Calculated properties

Within HSEsol, Ti3MoGa2(1 1 0) surface (P4/mmm) (4.5 Å thick film) (remark: doubtful: it includes the strain energy of another functional's geometry) is found to have an E_surf of 2.28 J m⁻². Within HSE06, KBiSe2(11-20) surface (R3m) (4.2 Å thick film) is found to have a theoretical smallest direct gap of 2.937 eV. Experiment gives bulk KBiSe2 (alloy, Fm-3m) a band gap of 0.84 eV (diffuse reflectance). D023 ZrAl3 (I4/mmm) was studied in LDA (remark: doubtful: it includes the strain energy of another functional's geometry), where its formation enthalpy equals -0.52 eV atom⁻¹. Measurements on it find a formation enthalpy of -196 kJ/mol (Knudsen effusion). Hf3Pt2PdZnIn2 (Amm2) was studied in PBEsol, where its D(E) averaged from about 0.2 eV below to about 0.2 eV above EF equals 0.292 states/eV per atom, its VRH shear modulus G equals 71.29 GPa, its Hill Young's modulus EH equals 185.7 GPa, its polycrystalline Poisson's ratio ν (Hill average) equals 0.302, its longitudinal wave velocity of the polycrystalline aggregate equals 4.304 km/s and its vt (polycrystal) equals 2.291 km/s. Within PET-OMat-S (machine-learned potential), Sc2RuCo(1 1 0) surface (P4/mmm) (4.4 Å thick film) is found to have an E_surf of 1.58 J m⁻². Within rev-vdW-DF2, BaSrAs4F16 (C2/m) is found to have a theoretical band gap of 4.91 eV. La6As2S (C2/m) was studied in SevenNet-l3i5 (machine-learned potential) (remark: doubtful: it relaxed to a cell whose proportions differ from the given one's by over 8%), where its volume per atom equals 30.9 Å3/atom. Within HSE06, Cu3Si (P6_3/mmc) is found to have a theoretical band gap of 0.00 eV. The (110) surface of La2Rh2Ga (Cmce) (10.1 Å film) was studied in HSE06, where its D(E) averaged from about 0.2 eV below to about 0.2 eV above EF equals 0.699 states/eV per atom. Within r2SCAN, neutral V(Al) (site 1 of 2) in Ti5AgAl4 (P4/mmm) (40 atoms/cell) is found to have a mean outward displacement of first-shell atoms from the defect site of -0.015 Å and a greatest distance moved by any host atom of 0.064 Å. A neutral vanadium antisite on the palladium site (next to 8 Pd, 3 Pt and 1 V) in VPt2Pd6 (Fmmm) (27 atoms/cell) was studied in BEEF-vdW, where its D(E) averaged from about 0.4 eV below to about 0.4 eV above EF equals 1.029 states/eV per atom. Within EAM (force field), Ta3Mo4 (I4/mmm) is found to have a C44 of 100.7 GPa, a polycrystalline Poisson's ratio ν (Hill average) of 0.319, a longitudinal wave velocity of the polycrystalline aggregate of 5.119 km/s, a vt (polycrystal) of 2.639 km/s and a Debye temperature from elastic constants of 345.2 K. Within HSE06, HfPtPdCu(1 0 0) surface (I-4m2) (7.9 Å thick film) is found to have a theoretical band gap of 0.00 eV. Neutral Ti(Al) (next to 3 Al, 2 Mo and 7 Ti) in Ti4MoAl3 (Cm) (32-atom cell, chemical potentials of the pure elements) was studied in r2SCAN, where its formation enthalpy equals 0.75 eV. Y3Ni2CuAl3 (P-62m) was studied in LDA (remark: doubtful: it includes the strain energy of another functional's geometry), where its formation enthalpy equals -0.54 eV atom⁻¹. Ta3TiV2C6 (P3m1) was studied in MS1, where its D(E) averaged from about 0.4 eV below to about 0.4 eV above EF equals 0.390 states/eV per atom.